DFT results

Formula; Space group; System; Theory; Result; expt.
PbMg2O3; Immm, orthorhombic; -; mBJ; computed lowest direct bandgap 2.716 eV; -
ScTlSe2O8; P-3m1, trigonal; -; HSE06; computed lowest direct bandgap 5.930 eV; -
ordered Ba0.25Ca0.75O; Cmmm, orthorhombic; -; DD-RSH-CAM; computed lowest direct bandgap 5.792 eV; -
beta-SnS; -; +1% biaxial strain parallel to (010); HSE06; "computed lowest direct bandgap 1.236 eV; directionally averaged hole effective mass (harmonic mean) 0.143 m₀"; "unstrained SnS (alpha-SnS, orthorhombic Pnma): smallest direct gap = 1.3 eV (single crystal, 300 K, spectroscopic ellipsometry); unstrained SnS (orthorhombic, Pnma): hole mass = 0.95 m_e (density-of-states)"
C4H5AsO4S; P-1, triclinic; -; DD-RSH-CAM; computed lowest direct bandgap 5.694 eV; -
Ba2PbO2S2; P21/m, monoclinic; in the unit cell of Ba2GeO2S2; r²SCAN; computed lowest direct bandgap 1.448 eV; -
MgCd4Te5; R3m; -; r²SCAN; computed lowest direct bandgap 1.379 eV; -
BaSr3Ti4O12; Amm2, orthorhombic; in the unit cell of BaSr3Zr4O12; HSE06; computed lowest direct bandgap 3.193 eV; Ba0.25Sr0.75TiO3 (alloy, Pm-3m): band gap = 3.4 eV (film, UV-vis spectrophotometry)
monoclinic ferrocene (C10H10Fe); -; 1 GPa; HSE06+D3(BJ); computed lowest direct bandgap 4.912 eV; -
C20H20S2; P-1, triclinic; -; LDA; computed lowest direct bandgap 2.773 eV; -
SnZnSSe; P3m1, trigonal; +1% biaxial strain parallel to (0001); GW (G0W0 from PBEsol); computed lowest direct bandgap 1.462 eV; -
Ca3SiO5; I4/mcm, tetragonal; -; rSCAN; computed lowest direct bandgap 4.748 eV; -